First-principles data

1. Na4RuIrO6 (C2, no. 5), under an applied pressure of 2 GPa: vdW-DF-cx net spin moment 0.25 μB per atom
2. Ni3Pd (P6_3/mmc, no. 194): DFT (PBEsol) net spin moment 0.56 μB per atom [experimental value: Ni0.75Pd0.25 (alloy, Fm-3m): saturation moment per atom 0.59 μB]